{"compound": "TlAgSe", "space_group": "P21/m", "method": "optB86b-vdW", "formation energy [eV per atom]": -0.18, "lab value": "TlAgSe (Pnma): formation enthalpy = -74.3 kJ/mol (298 K, EMF)"}
{"compound": "sylvite (KCl)", "method": "r2SCAN+rVV10", "calculated minimum vertical gap between the valence and conduction bands [eV]": 5.82, "lab value": "band gap = 8.5 eV (NaCl type)"}
{"compound": "tetragonal Br2 Cl3 Cs3 Rb2", "space_group": "I4/mmm, no. 139", "method": "HSE06", "calculated energy gap [eV]": 5.77}
{"compound": "orthorhombic potassium magnesium molybdenum fluoride KMgMoF6", "space_group": "Pmma, no. 51", "method": "r²SCAN", "ρ [g/cc]": 3.44, "E_coh [eV per atom]": 4.62}